Computed values

PBE0 run on ordered KBr0.8Cl0.2 [R-3m] finished: PBE0 band gap = 6.45 eV
PBE0 run on TlLi3Cl6 [C2/m] finished: PBE0 band gap = 4.33 eV
PBE0 run on orthorhombic perovskite HfCaO3 finished: PBE0 band gap = 6.90 eV
PBE0 run on Cd2Rb2O3 [P2_1/c] finished: PBE0 band gap = 2.62 eV
PBE0 run on Ta4Ca5O15 [P-3c1] finished: PBE0 band gap = 6.02 eV
PBE0 run on Mg2TeO5 [C2/c] finished: PBE0 band gap = 5.15 eV
PBE0 run on Sr2La2O5 [Cmce] finished: PBE0 band gap = 5.69 eV
PBE0 run on LaSb3O9 [P21/m] finished: PBE0 band gap = 4.05 eV
PBE0 run on Mg32Bi15PO72 [P3] finished: PBE0 band gap = 3.35 eV
PBE0 run on alacranite (As8S9) [P2/c] finished: PBE0 band gap = 3.08 eV
PBE0 run on MoScO4 [Pbcn] finished: PBE0 band gap = 2.09 eV
PBE0 run on Ba4Sb4Se11 [Pnnm] finished: PBE0 band gap = 2.29 eV
PBE0 run on TiPb4O6 [Cc] finished: PBE0 band gap = 4.00 eV
PBE0 run on Ag3YCl6 [R-3] finished: PBE0 band gap = 5.14 eV
PBE0 run on AlMgLa3SrO8 [Amm2] finished: PBE0 band gap = 4.91 eV
PBE0 run on GaI3O9 [P6_3] finished: PBE0 band gap = 5.66 eV [experimental value: optical gap 3.94 eV (at an unstated temperature, by optical measurement)]
PBE0 run on Li3ScCl6 [C2] finished: PBE0 band gap = 6.30 eV
PBE0 run on MoLaO4 [C2/c] finished: PBE0 band gap = 2.20 eV
PBE0 run on Ca2Hf7O16 [R-3] finished: PBE0 band gap = 6.72 eV